Simulation summary

NO2 in Im-3, 1 GPa by rVV10 → volume 12 Å³/atom; vs experimental value: NO2 (Im-3) at ambient pressure: volume = 12.94 Å³/atom (100 K, diffraction)
Lu2PdPtP2 in Cm by HSE06 → volume 18 Å³/atom
Mg4Co in I4/m by HSE06 → volume 18 Å³/atom
YLu3S8 in P1 by MACE-MPA-0 (machine-learned potential) → volume 22 Å³/atom
CuInTe2 in Cm by BEEF-vdW → volume 32 Å³/atom; vs experimental value: CuInTe2 (I-42d): volume = 29.33 Å³/atom (diffraction)
B2 PdCu in Pm-3m by PET-OMat-S (machine-learned potential) → volume 14 Å³/atom; vs experimental value: volume = 13.34 Å³/atom (diffraction)
CaSnSeO6 in P312 by HISS+SOC → volume 12 Å³/atom
ordered PbS0.8Se0.2 in R-3m by HISS+SOC → volume 27 Å³/atom
LiRhS2 in P-3m1 by rMS-RPBEl → volume 16 Å³/atom
ScSb in P63/mmc by HSEsol → volume 25 Å³/atom; vs experimental value: ScSb (Fm-3m): volume = 25.14 Å³/atom (diffraction)
ordered TiS0.5Se0.5Te in P3m1 by rVV10 → volume 25 Å³/atom
ZrVAg in P4/nmm by AM05 → volume 17 Å³/atom
TiTaNb in P3m1 by GGA-PBEsol → volume 17 Å³/atom
La7In in Fm-3m, uniaxially strained by +1.5% along [110] by HISS → volume 36 Å³/atom
w-BN in P6_3mc by r2SCAN+D3(BJ) → volume 6 Å³/atom; vs experimental value: BN (F-43m): volume = 5.91 Å³/atom (diffraction)
vacancy-ordered double perovskite Cs2HfBr6 in Fm-3m by GGA-PBEsol → volume 35 Å³/atom
NbSe2Cl2 in C2/m by PET-OMAD-S+D3(BJ) (machine-learned potential) (remark: doubtful: it relaxed to a cell whose proportions differ from the given one's by over 8%) → volume 21 Å³/atom; vs experimental value: NbSe2Cl2 (P-1): volume = 23.68 Å³/atom (diffraction)
HfSi5C6 in R3, -3% biaxial strain in the (0001) plane by GFN1-xTB (tight binding) → volume 12 Å³/atom
TiMoSe3Te in P3m1 by rev-vdW-DF2 → volume 23 Å³/atom
breithauptite (NiSb) by PET-OMat-S (machine-learned potential) → volume 17 Å³/atom; vs experimental value: volume = 17.22 Å³/atom (diffraction)
V3PdN in Pm-3m by GGA-PBEsol → volume 12 Å³/atom
Na2BaSnBr6 in R3 by r2SCAN+SOC → volume 34 Å³/atom
MgCdSe2 in P-4m2, -3.6% biaxial strain in the (001) plane by WC → volume 26 Å³/atom
ordered RbNa0.5Li0.5S in P-4m2 by GGA-PBEsol → volume 25 Å³/atom